How well do first-principles methods describe Cs2ZnBr4 (Pnma)?

Volume: calculated: r2SCAN meta-GGA 38.59 Å³/atom; HSEsol 37.62 Å³/atom; PET-MAD-S 1.6 (machine-learned potential) 38.34 Å³/atom; r2SCAN+rVV10 36.75 Å³/atom; GGA-PBE 41.28 Å³/atom | expt.: 38.24 Å³/atom (diffraction)